| compound | space group | system | theory | remark | result | observed |
|---|---|---|---|---|---|---|
| Al2AsSb | R3m | - | DFT (PBE) | - | hole mass (harmonic mean over directions) 0.202 m_e | - |
| CoAuSi2As2 | R3m | on the lattice of CoZnSi2As2 | DFT (PBE) | - | density of states within about 0.2 eV of the Fermi level 0.529 states/eV per atom | - |
| B1-MoN | Fm-3m | - | DFT (PBE) | - | density of states within about 0.2 eV of the Fermi level 0.859 states/eV per atom; mean Fermi velocity 5.919 10⁵ m/s; energy relative to the NiAs type structure 384.4 meV/atom | - |
| berthierite (FeSb₂S₄) | - | - | r2SCAN meta-GGA | doubtful | longest distance from S to its first shell of neighbours 2.459 Å | - |
| Hf₂S | P6₃/mmc | biaxially strained by -2.4% in the (0001) plane, cell otherwise fixed | DFT (PBEsol) | - | density of states within about 0.2 eV of the Fermi level 0.429 states/eV per atom; energy relative to the unstrained cell 22.61 meV/atom; mean in-plane stress, positive in tension -8.195 GPa | - |
| Mg₂SnSiN₄ | C2 | - | HSE06@PBE | - | computed band gap 3.5 eV | - |
| Ba₂ZrSnO₆ | P4/mmm | - | GW (G0W0@PBE) | - | computed band gap 5.1 eV | BaZr0.5Sn0.5O3 (alloy, Pm-3m): band gap = 4.2 eV (UV-vis diffuse reflectance at room temperature) |
| FeAuNi₂ | Pmma | - | DFT (PBEsol) | - | energy of formation 0.0 eV per atom | - |
| LiMnF₃ | R-3 | (11-20) biaxial strain, ε = -0.5% | DFT (PBEsol) | - | net moment 0.0 μB per atom | - |
| NbSSe | P-6m2 | P-6m2 ordering, 5% unlike pairs | DFT (PBEsol) | doubtful | density of states within about 0.4 eV of the Fermi level 0.696 states/eV per atom | - |
| TaMoC₂ | R-3m | (10-10) biaxial strain, ε = +3.6% | r2SCAN meta-GGA | - | density of states at the Fermi level 0.448 states/eV per atom; mean Fermi velocity 6.213 10⁵ m/s | - |
| MgCdIn₄Se₈ | F-43m | - | r2SCAN meta-GGA | - | energy of formation -0.8 eV per atom | - |
| CoPtFe | I4mm | - | DFT (PBEsol) | - | density of states within about 0.2 eV of the Fermi level 0.957 states/eV per atom; mean Fermi velocity 3.162 10⁵ m/s; spin polarisation near the Fermi level -63.64 %; largest spin moment on one atom 2.856 μB | - |
| Mn₂AuZn | P4/mmm | - | RPBE | - | computed band gap 0.0 eV | - |
| NbPBr | P-6m2 | - | r2SCAN+rVV10 | - | computed band gap 0.0 eV | - |
| FeV₂NbO₈ | C2/m | - | PET-OMat-S (machine-learned potential) | not the ground state | bulk modulus 202 GPa | - |
| MnFeNi₆ | P4/mmm | under uniaxial strain of +1.6% in the [001] direction | DFT (PBE) | - | volume 11 Å³ per atom | - |
| Ni₂AgTe₄ | Fd-3m | - | PET-OMat-S (machine-learned potential) | - | lowest optical phonon at the zone centre (negative if imaginary) 59.55 cm⁻¹ | - |
| TiPdSi₂ | Pmc2₁ | biaxially strained by +3% in the (001) plane, cell otherwise fixed | DFT (PBEsol) | - | computed band gap 0.0 eV | - |
| Ti₂C | Fd-3m | - | DFT (PBEsol) | - | lattice constant a 8.550 Å; density 4.580 g/cm³; mean distance to the nearest neighbour 2.090 Å | a = 8.6 Å (ordered carbon vacancies, 33 at.% C) |
| ordered Ge₀.₂₅Si₀.₇₅ | R3m | (0001) biaxial strain, ε = -2% | DFT (PBEsol) | - | strain normal to the (0001) plane 0.930 % | - |
| SnPtSe4 | - | sheet, +1% biaxial strain in its plane | PET-MAD-S 1.6 (machine-learned potential) | - | energy relative to the unstrained cell 2.229 meV/atom; mean in-plane stress, positive in tension 0.844 N/m | - |
| ordered Si₀.₅Ge₀.₅ | Pmma | under 6 GPa pressure | GFN1-xTB (tight binding) | - | volume 22 Å³ per atom | - |
| Zr₂CSe MAX phase | - | - | SevenNet-0 (machine-learned potential) | - | bulk modulus 134 GPa | - |